DFT results

Crystal; Space group; Case; Method; Remark; Result; expt.
stannite CuZn2InS4; I-42m; uniaxial strain ∥ [110]: +0.8%; PBEsol; -; calculated bandgap energy 0.8 eV; -
HfTe2; P63mc; under 6 GPa pressure; r2SCAN+D3(BJ); -; volumetric strain -13.98 %; -
Al4NP2Sb; P-4m2; (110)-plane biaxial strain: +0.8%; MACE-MPA-0 (machine-learned potential); without LO-TO splitting; top zone-centre optical mode 490 1/cm; -
ordered Ge0.5Si0.5SSe; C2; -; LDA; -; cell volume per atom 23 A^3/atom; -
Zr3Mo2; R-3m; -; PBEsol; doubtful; in-plane Drude plasma frequency 3.623 eV; -
LaRuC2; Amm2; -; BEEF-vdW; -; calculated bandgap energy 0.0 eV; -
Sr2CdSe2F2; P-4m2; -; PET-MAD-S 1.6 (machine-learned potential); -; lowest Γ-point phonon frequency excluding acoustic modes (imaginary reported as negative) 60.78 1/cm; -
Al5N2P3; R3m; -; PBEsol; -; lowest Γ-point phonon frequency excluding acoustic modes (imaginary reported as negative) 69.35 1/cm; -
PtAg; Pm-3m; -; HSE06; without LO-TO splitting; top zone-centre optical mode 171 1/cm; -
NbVNi2; Imma; -; HSE03; -; compression modulus 212 GPa; -
LuAl; Pm-3m; uniaxial strain ∥ [001]: +0.8%; PBEsol; without LO-TO splitting; top zone-centre optical mode 240 1/cm; -
Ni5AuSn2; Amm2; -; rSCAN; doubtful: it includes the strain energy of another functional's geometry; formation enthalpy -0.1 eV/atom; -
Rb3ClBr2; Immm; -; r²SCAN; -; highest zone-center phonon frequency of the computed cell 123.2 1/cm; -
NbMoW; Imma; -; r2SCAN+SOC; -; N(E) within ~0.2 eV of EF 1.003 states/eV per atom; -
chalcopyrite AgAlS2; -; -; rev-vdW-DF2; -; calculated lowest direct band-gap energy E_dir 1.927 eV; band gap 3.13 eV (single crystal, room-temperature gap)
MgCdSn2P2As2; P1; +3% uniaxial strain along [100]; HSEsol; without LO-TO splitting; top zone-centre optical mode 356 1/cm; -
RbCdSbBr3Cl3; P1; uniaxial strain ∥ [100]: +1.6%; HSE06+BSE; -; "Eb^exc of the direct-exciton ground state 0.928 eV; lowest optically allowed excitonic transition energy 3.039 eV; index of refraction n at a wavelength of 589 nm accounting for electron-hole attraction 2.223"; -
PbGeSi4; Imm2; -; LDA; -; formation enthalpy 0.2 eV/atom; -
Li2BeSi; F-43m; -; SCAN; -; CBM effective mass 0.40 m_0; -
RbNa2TaSe4; I-42m; -; PET-OMat-S (machine-learned potential); -; compression modulus 17 GPa; -
W2AuPd3; Pmm2; uniaxial strain ∥ [001]: +2.4%; r²SCAN; without LO-TO splitting; top zone-centre optical mode 210 1/cm; -
Pb5Se4Te; R-3m; -; PET-MAD-S 1.6 (machine-learned potential); without LO-TO splitting; top zone-centre optical mode 157 1/cm; -
FrK3Br4; Cmmm; fixed FrK3Cl4 cell; HISS+SOC; -; lowest Γ-point phonon frequency excluding acoustic modes (imaginary reported as negative) 24.96 1/cm; -
Cd2HgZn3S6; P3m1; -; PET-OMat-S (machine-learned potential); -; compression modulus 58 GPa; -
Si2CGe; P63mc; -; r²SCAN; -; cell volume per atom 15 A^3/atom; -
Li7TaO6; R3; -; QSGW; -; calculated lowest direct band-gap energy E_dir 8.403 eV; -
Hf2Nb2N3; I4/mmm; -; r2SCAN+rVV10; doubtful: it includes the strain energy of another functional's geometry; formation enthalpy -1.6 eV/atom; -
ordered In0.5Al0.5P; P-4m2; (001)-plane biaxial strain: +1%; GW (G₀W₀@r2SCAN); -; calculated lowest direct band-gap energy E_dir 2.566 eV; In0.5Al0.5P (zincblende random alloy, F-43m): smallest direct gap 2.6 eV (film, low-temperature optical absorption)
K2MgGeO4; I-4; -; r2SCAN+D3(BJ); -; formation enthalpy -2.2 eV/atom; -
ordered Na1.5Li0.5SrSe2; Cm; -; r2SCAN+rVV10; -; formation enthalpy -1.7 eV/atom; -
IrPt4; I4/m; uniaxial strain ∥ [110]: -2%; HSE06; -; calculated bandgap energy 0.0 eV; -
ordered Ga0.2Al0.8Sb0.6As0.4; R3m; -; HSE06; -; cell volume per atom 27 A^3/atom; -